Computed values

rock-salt ZrN in Fm-3m by r²SCAN+rVV10//rev-vdW-DF2 (remark: not checked against measurements) -> formation energy -2.03 eV per atom [measured: formation enthalpy = -87 kcal/mol (298 K)]
Rh2Si in Pnma by rev-vdW-DF2 -> formation energy -0.69 eV per atom
tantalum(III) nitride in P6̄m2 by RPBE on rescaled r²SCAN geometries -> formation energy -0.95 eV per atom [measured: TaN (phase not stated): formation enthalpy = -58.2 kcal/mol (298 K)]
B2 RhAl in Pm-3m by r²SCAN+rVV10//rev-vdW-DF2 in VASP -> formation energy -1.16 eV per atom [measured: formation enthalpy = -212.7 kJ/mol (powder, direct synthesis calorimetry)]
alpha-diboron trioxide in P3₁21 by r²SCAN+rVV10//rev-vdW-DF2 (remark: not checked against measurements; has imaginary modes) -> formation energy (from α-boron and O₂ gas) -2.57 eV per atom
orthorhombic ruthenium diboride by r²SCAN+rVV10//rev-vdW-DF2 (remark: not checked against measurements; has imaginary modes) -> formation energy -0.31 eV per atom
anti-CdI2-type dititanium monoxide by optB88-vdW//rev-vdW-DF2 (remark: not checked against measurements) -> formation energy -1.98 eV per atom
Mo₃Al₈ in C2/m by RPBE//rev-vdW-DF2 -> formation energy -0.32 eV per atom
copper dialuminide in I4/mcm by PBEsol on r²SCAN geometries -> formation energy -0.17 eV per atom [measured: formation enthalpy = -40.2 kJ/mol (θ)]
Pt₈Al₂₁ in I4₁/a by rev-vdW-DF2 -> formation energy -0.76 eV per atom [measured: formation enthalpy = -2088 kJ/mol (quoted from the de Boer and Pretorius compilations)]
W2N in I41/amd by optB86b-vdW on r²SCAN geometries -> formation energy -0.20 eV per atom [measured: W2N (Fm-3m): formation enthalpy = -17 kcal/mol (298 K)]
aluminium tribromide in P2₁/c by RPBE//rev-vdW-DF2 (remark: not checked against measurements) -> formation energy (from solid Al and Br₂ gas) -1.11 eV per atom
Pd₃B in Pnma by r²SCAN+rVV10//rev-vdW-DF2 (remark: not checked against measurements; counts from a falsely ferromagnetic state of an element) -> formation energy -0.27 eV per atom
TiBr4 in Pa-3 by r²SCAN+rVV10//rev-vdW-DF2 (remark: not checked against measurements) -> formation energy (from solid Ti and Br₂ gas) -1.58 eV per atom
tetragonal dimolybdenum boride in I4/mcm by RPBE//rev-vdW-DF2 (remark: not checked against measurements) -> formation energy -0.32 eV per atom [measured: formation enthalpy = -25.5 kcal/mol (298 K)]
L10 PtZn in P4/mmm by r²SCAN+rVV10//rev-vdW-DF2 (remark: not checked against measurements) -> formation energy -0.63 eV per atom
orthorhombic PtSi in Pnma by RPBE//rev-vdW-DF2 -> formation energy -0.65 eV per atom [measured: formation enthalpy = -120 kJ/mol, or -0.62 eV/atom (298.15 K)]
iridium tribromide in C2/m by optB88-vdW//rev-vdW-DF2 (remark: not checked against measurements; has imaginary modes) -> formation energy (from solid Ir and Br₂ gas) -0.57 eV per atom
niobium(III) nitride in P6̄m2 by optB86b-vdW on r²SCAN geometries -> formation energy -1.34 eV per atom [measured: NbN (phase not stated): formation enthalpy = -59 kcal/mol, or -1.28 eV/atom (298 K)]
CaF2-type cobalt disilicide by RPA@PBEsol//rev-vdW-DF2 (remark: not checked against measurements; counts from a ferromagnet, for which the RPA is doubtful) -> formation energy -0.34 eV per atom [measured: formation enthalpy = -98.7 kJ/mol, or -0.341 eV/atom (powder, 298 K, Knudsen effusion mass spectrometry)]
nickel monophosphide in Pbca by RPBE//rev-vdW-DF2 (remark: not checked against measurements) -> formation energy (from solid Ni and black phosphorus) -0.43 eV per atom
Nb3Cl7 in Cmce by optB88-vdW//rev-vdW-DF2 (remark: not checked against measurements) -> formation energy -1.52 eV per atom
MnP-type iridium monosilicide by optB88-vdW//rev-vdW-DF2 in VASP -> formation energy -0.60 eV per atom [measured: formation enthalpy = -134 kJ/mol (298 K)]
Pt₇Zn₁₂ in Pbam by optB88-vdW//rev-vdW-DF2 (remark: not checked against measurements) -> formation energy -0.48 eV per atom
epsilon-hafnium(II) hydride in I4/mmm by optB88-vdW//rev-vdW-DF2 (remark: not checked against measurements) -> formation energy -0.50 eV per atom [measured: formation enthalpy = -132.7 kJ/mol]
Ta2O5 in C2/m by rev-vdW-DF2 (remark: not checked against measurements; has imaginary modes) -> formation energy -2.96 eV per atom [measured: Ta2O5 (phase not stated): formation enthalpy = -488.8 kcal/mol, or -3.028 eV/atom (298 K, combustion calorimetry)]
MoC in P-6m2 by RPBE on r²SCAN geometries -> formation energy (against diamond) -0.18 eV per atom
beta-TiCl3 in P63/mcm by rev-vdW-DF2 (remark: not checked against measurements; has imaginary modes; open d shells are described poorly without a U) -> formation energy -1.80 eV per atom [measured: TiCl3 (trigonal): formation enthalpy = -721.7 kJ/mol (298 K)]
C54 RuAl₂ by RPBE//rev-vdW-DF2 -> formation energy -0.69 eV per atom
Nb₆Zn₇ in R3̄m by rev-vdW-DF2 (remark: not checked against measurements) -> formation energy -0.14 eV per atom
CrB-type ScSi in Cmcm by rev-vdW-DF2 -> formation energy -0.85 eV per atom
α-quartz silicon(IV) oxide in P3₂21 by r²SCAN+rVV10//rev-vdW-DF2 (remark: not checked against measurements) -> formation energy -3.05 eV per atom [measured: formation enthalpy = -910.9 kJ/mol (298 K, Kubaschewski thermochemical tables)]